First-principles data

When unstrained TiO2 (P42/mnm) is measured, the volume is 10.41 Å³/atom (diffraction). Within Buckingham (force field), titanium(IV) oxide [P3_221] ((0001) in-plane biaxial strain of -1.6%) is found to have an atomic volume of 21 Å^3/atom. Within LAK, Ge2Pb3Si [P3m1] (at p = 1.5 GPa) is found to have an atomic volume of 33 Å^3/atom.